Simulation summary

Within PBE, lithium gallium sulfide (LiGaS₂) (space group R3m) is found to have a formation energy of -0.92 eV per atom.

Within PBEsol, CdHgZnTe3 (space group P3m1) is found to have a formation energy of -0.30 eV per atom.

Within r²SCAN+D3(BJ), TaSnS₂Se₂ (space group Pm) is found to have a formation energy of -0.76 eV per atom.

titanium oxide (TiO₂) (space group P6₂22) was studied in PBEsol, where its formation energy equals -3.04 eV per atom. In experiments on TiO2 (tetragonal (γ)), the formation enthalpy is -944 kJ/mol (298 K).

ordered FeSe₀.₅Te₀.₅ (space group P-6m2) was studied in PBE, where its formation energy equals 0.01 eV per atom.

Within PBE, a nanosheet of ordered Sn₀.₅Si₀.₅S₀.₅Te₁.₂₅Se₀.₂₅ (remark: doubtful: it includes the strain energy of another functional's geometry) is found to have a formation energy of -0.09 eV per atom.

Within PBE, TaNbW12 (space group Cmmm) is found to have a formation energy of -0.04 eV per atom.

In3GaO6 (space group R3) was studied in PBEsol, where its formation energy equals -1.68 eV per atom.

Mo4SSe4Te3 (space group Pm) was studied in LDA (remark: doubtful: it includes the strain energy of another functional's geometry), where its formation energy equals -0.56 eV per atom.

Within PBE, ordered GaP₀.₂As₀.₄Sb₀.₄ (space group Imm2) is found to have a formation energy of -0.26 eV per atom.

Within LDA, CuAg4Al (space group Pm) (remark: doubtful: it includes the strain energy of another functional's geometry) is found to have a formation energy of 0.03 eV per atom.

Within rVV10, ordered Hf₀.₅Zr₀.₅SeTe (space group P2/m) is found to have a formation energy of -1.04 eV per atom.

the Ti-Co compound Ti₃Co (space group Pm-3m) was studied in RPBE, where its formation energy equals 0.00 eV per atom.

Within PET-MAD-S 1.6 (machine-learned potential), MoGeSi (space group I4mm) is found to have a formation energy of -0.26 eV per atom.

corundum (Al₂O₃) was studied in PBEsol, where its formation energy equals -3.10 eV per atom. When it is measured, the formation enthalpy is -399 kcal/mol (α, 298 K).

Mo₃CP₂ (space group R32) was studied in vdW-DF (remark: doubtful: it includes the strain energy of another functional's geometry), where its formation energy equals -0.21 eV per atom.

rutile HfO2 (space group P42/mnm) was studied in r2SCAN (remark: doubtful: it includes the strain energy of another functional's geometry), where its formation energy equals -3.89 eV per atom. Experimentally, HfO2 (P21/c) has a formation enthalpy of -1145 kJ/mol, or -3.955 eV/atom (298 K, Barin thermochemical tables).

Bi₂SSeTe (space group R3m) was studied in PET-OMAD-S+D3(BJ) (machine-learned potential), where its formation energy equals -0.33 eV per atom.

Within rev-vdW-DF2, ordered PbSnTe₀.₅Se₁.₅ (space group I4/mmm) (remark: doubtful: it includes the strain energy of another functional's geometry) is found to have a formation energy of -0.43 eV per atom.

Within PET-OMat-S (machine-learned potential), Ni₇PtGeSi₃ (space group Pm) is found to have a formation energy of -0.49 eV per atom.

Within rev-vdW-DF2, ordered Si₀.₇₅Ge₀.₂₅ (space group P3m1) is found to have a formation energy of 0.04 eV per atom.

ordered Cd₀.₇₅Hg₀.₂₅S (space group Cm) was studied in PBEsol+D3(BJ) (remark: doubtful: it includes the strain energy of another functional's geometry), where its formation energy equals -0.56 eV per atom.

Within WC, RhCo (space group P63/mmc) (remark: doubtful: it includes the strain energy of another functional's geometry) is found to have a formation energy of 0.09 eV per atom.

Within MACE-MPA-0 (machine-learned potential), Y2PBr2Cl (space group P4/mmm) is found to have a formation energy of -1.70 eV per atom.

Within PBE, Sc6In2GaN9 (space group P-31m) is found to have a formation energy of -1.17 eV per atom.

Within r2SCAN, Cd₃Hg₃Se₅Te (space group P3m1) is found to have a formation energy of -0.47 eV per atom.

ordered W₀.₅Mo₀.₅O₃ (space group Pm) was studied in vdW-DF-C09, where its formation energy equals -2.15 eV per atom.

Ti2NbCN2 (space group P-3m1) was studied in PBE, where its formation energy equals -1.24 eV per atom.

yttrium platinum antimonide (YPtSb) (space group F-43m) was studied in r2SCAN, where its formation energy equals -1.37 eV per atom.

Within PBEsol, TaWS₂Se₂ (space group Pm) (remark: doubtful: it includes the strain energy of another functional's geometry) is found to have a formation energy of -0.87 eV per atom.

Within MACE-MPA-0+D3(BJ) (machine-learned potential), yttrium scandium aluminum nitride (YScAlN₃) (space group P3m1) is found to have a formation energy of -1.65 eV per atom.

Within PBE, ordered Hf₀.₅Zr₀.₅GeO₄ (space group I-4m2) is found to have a formation energy of -2.57 eV per atom.